According to DFT (r2SCAN), rhombohedral InAg₂RhLa₄ in R-3m, No. 166 ((0001)-plane biaxial strain: +2%) has a strain component in the direction normal to (0001) of -1.521 %.
At the rVV10 level, monoclinic C₂₀H₈S₂ in P2₁/c, No. 14 (1.5 GPa) (remark: doubtful) shows a directionally averaged hole effective mass (harmonic mean) of 3.808 m0.
According to PET-OMAD-S (machine-learned potential), Pb4MgS5 in I4 has an elastic stiffness coefficient c44 of 13.36 GPa, a polycrystalline Poisson's ratio ν (Hill average) of 0.287, a longitudinal sound velocity v_l (polycrystalline) of 3.463 km s⁻¹, a transverse elastic wave velocity in the polycrystal of 1.893 km s⁻¹ and a Debye temperature Θ_D from the average sound velocity of 217.1 K.
At the DFT (r2SCAN) level, orthorhombic InCu₃ in Pmmn, No. 59 shows an average volume per atom of 13.8 Å^3/atom.
At the r2SCAN+rVV10 level, tetragonal ZrHfSiO₆ in I4mm, No. 107 (remark: doubtful: it includes the strain energy of another functional's geometry) shows an E_f of -3.03 eV per atom.
According to DFT (r2SCAN), SrP3 in C2/m (at 2 GPa) has a reflectivity R(λ = 589 nm) of 33.75 %, a real refractive index (589 nm) of 3.683, an imaginary refractive index (589 nm) of 0.554, a real refractive index (193 nm) of 2.074 and an imaginary refractive index (193 nm) of 2.258.
As measured, unstrained TaC (Fm-3m) has a volume of 11.04 Å³/atom (diffraction). According to DFT (PBEsol), rock salt TaC in Fm-3m, No. 225 ((001)-plane biaxial strain: -1.6%) has an average volume per atom of 10.7 Å^3/atom.
According to AM05, trigonal AgScSe₂ in P-3m1, No. 164 ((10-10)-plane biaxial strain: +1.5%) (remark: doubtful) has a conduction-band effective mass of 0.44 m0.
At the PET-OMat-S (machine-learned potential) level, tetragonal Ni₉CoFeMn in P4mm, No. 99 (remark: without LO-TO splitting) shows a highest-frequency Γ mode without LO–TO splitting of 283 cm-1.
At the revTPSS level, tetragonal Pt₃Ge in I4/mcm, No. 140 (9 GPa) (remark: doubtful: the average over energy may be far from the value at the Fermi level itself, and can even change the other way) shows a density of states within about 0.2 eV of the Fermi energy of 0.244 states/eV per atom.
At the DFT (r2SCAN) level, beta-Sn shows a density of states within about 0.2 eV of the Fermi energy of 0.442 states/eV per atom, an avg. Fermi velocity v_F of 13.26 10⁵ m/s and an E − E(diamond structure) of 125.9 meV per atom.
According to WC, Cr3Si-type AlNb₃ (4.5 GPa) has an average volume per atom of 16.8 Å^3/atom.
At the HSE06+D3 level, tetragonal BiLiO₂ in P4/nmm, No. 129 shows a strong-absorption onset (α = 10 μm⁻¹) of 1.856 eV, a reflectivity R(λ = 589 nm) of 16.50 %, a real refractive index (589 nm) of 2.176, an imaginary refractive index (589 nm) of 0.580, a real refractive index (193 nm) of 1.992 and an imaginary refractive index (193 nm) of 1.174.
At the DFT (PBEsol) level, monoclinic ZnCu₂MgO₄ in C2, No. 5 shows a density of states within about 0.4 eV of the Fermi energy of 0.358 states/eV per atom, a spin polarization around the Fermi energy of -1.31 %, a maximum atom-resolved spin moment of 0.550 Bohr magnetons and an energy difference ΔE with respect to the Pmm2 arrangement having 100% dissimilar-atom pairs of 29.25 meV per atom.
According to hybrid DFT (HSE06), trigonal Sn₂TiSc₃N₂ in P3m1, No. 156 ((0001)-plane biaxial strain: -0.8%) has an average volume per atom of 15.9 Å^3/atom.
According to EV93, orthorhombic W₃Ta in Immm, No. 71 ((100)-plane biaxial strain: +3%) has a theoretical band gap of 0.00 eV.